DFT results

Compound	Symmetry	System	Functional	Remark	Result	measured
NiRhCuAl	Pmm2	-	PET-OMat-S (machine-learned potential)	-	energy of mixing from Ni2CuAl and Rh2CuAl in the Pmm2 structure 32.37 meV/atom	-
V2O5	Pmmn	(010) face, 5.8 Å film	DFT (r2SCAN)	-	ionization potential 6.54 eV	-
HfZrSe2Te2	Pm	nanosheet, 1 layer	DFT (LDA)	doubtful: it includes the strain energy of another functional's geometry	formation energy -1.05 eV per atom	-
InGaS2	R3m	nanosheet, 2 layers	PBE+D4	doubtful	ionization potential 6.31 eV	-
Ga2TeSe	R3m	-	HSE06@PBE	-	calculated band gap 0.70 eV	GaTe0.5Se0.5 (alloy, monoclinic, C2/m): band gap = 1.8 eV (nanostructure, photoluminescence)
MoSeTe	Pnma	nanosheet, 2 layers	PBE+D3(BJ)	-	work function 4.57 eV	-
MoN	P63/mmc	neutral N vacancy defect, under -0.8% of biaxial strain in the (0001) plane, 32-atom cell	DFT (r2SCAN)	-	density of states within about 0.4 eV of the Fermi level 0.389 states/eV per atom	-
AlSb	P3m1	Ge substituting for Al, 1 in 18	DFT (r2SCAN)	doubtful: it includes the strain energy of another functional's geometry	substitution energy 1.34 eV	-
TiSiC2	P3m1	Nb-on-Ti substitution (site 1 of 2), 1 in 8	PBE0	-	calculated gap between filled and empty levels 0.000 eV; net spin moment of the cell 1 μB; largest spin moment on one atom 0.117 μB	-
Fe3Co3Ni2Pd	P31m	-	DFT-PBEsol	-	density of states within about 0.4 eV of the Fermi level 1.200 states/eV per atom; spin polarisation near the Fermi level -51.72 %; largest spin moment on one atom 2.509 μB; energy of mixing from FeCoPd and FeCoNi in the P3m1 structure 5.953 meV/atom	-
CdI2-type HfSe2	-	nanosheet, 4 layers	DFT-PBE	-	electron affinity 5.06 eV	-
GdPd2P2	I4/mmm	-	DFT (r2SCAN)	-	net magnetic moment 1.40 μB per atom	-
Hf2TaNbC4	P2/m	-	DFT-PBEsol	-	density of states within about 0.4 eV of the Fermi level 0.288 states/eV per atom	-
cubic perovskite SrTiO3	-	-	PBE+U	-	volume 12.5 Å³ per atom	volume = 11.91 Å³/atom (diffraction)
Sc2Au2SnGe	P-4m2	-	DFT (r2SCAN)	-	formation energy -0.81 eV per atom	-
ZrSeTe	P3m1	nanosheet, 4 layers	DFT (LDA)	-	density of states within about 0.2 eV of the Fermi level 0.236 states/eV per atom	-
Cs2Pb2Br5Cl	I4/mmm	-	DFT (r2SCAN)	-	volume 40.9 Å³ per atom	-
double perovskite Ba2CoWO6	-	neutral Ba vacancy defect, 30-atom cell	DFT-PBEsol	-	mean outward shift of the defect site's first shell of neighbours 0.036 Å; largest shift of a host atom 0.093 Å	-
TaV4	C2/m	-	PET-OMAD-S (machine-learned potential)	without LO-TO splitting	highest zone-center phonon frequency 234 cm⁻¹	-
MgCdZnO3	P3m1	neutral Zn vacancy defect, 24-atom cell, from the pure elements	MACE-MPA-0+D3(BJ) (machine-learned potential)	-	formation energy 4.40 eV	-
SnGeSb4Te8	-	nanosheet	optB88-vdW	doubtful	electron affinity 4.41 eV	-
anti-K2NiF4-type Ca4Bi2O	-	(100) face, 4.7 Å film	DFT-PBEsol	-	electron affinity 2.63 eV	-
SnGeSi	P3m1	neutral Sn vacancy defect (next to 4 Ge), 24-atom cell, from the pure elements	WC	doubtful: it includes the strain energy of another functional's geometry	formation energy 2.33 eV	-
Cd2SSe	P-4m2	As substituting for Se, 1 in 8	DFT-PBE	-	lattice constant a 4.250 Å; lattice constant c 6.117 Å; mean distance from the doped site to its 4 nearest neighbours 2.606 Å; change in volume per atom -0.122 %	-
AgPb	Pm-3m	(110) face, 15.5 Å film	DFT (r2SCAN)	doubtful: it includes the strain energy of another functional's geometry	surface energy 0.51 J/m²	-
PtNiSn2	Pnnm	-	DFT-PBE	-	density of states within about 0.2 eV of the Fermi level 0.414 states/eV per atom	-
Nb2CN	P-6m2	B substituting for C, 1 in 12	DFT (LDA)	-	density of states within about 0.4 eV of the Fermi level 0.508 states/eV per atom	-
Pt2LiAg3H4	C2	-	SCAN	-	density of states within about 0.4 eV of the Fermi level 0.114 states/eV per atom	-
CdCl2	-	neutral Cd vacancy defect in a sheet, 36-atom cell	WC	-	work function 7.99 eV	-
Sc3InGaN5	Cm	Y-on-Sc substitution (site 3 of 3), 1 in 9	PET-MAD-S 1.6 (machine-learned potential)	-	substitution energy 0.83 eV	-
Zr2VN3	P-3m1	-	DFT-PBEsol	doubtful	formation energy -1.65 eV per atom	-
IrAl3	P63/mmc	(11-20) surface, 10.7 Å film	DFT-PBE	-	work function 4.51 eV	-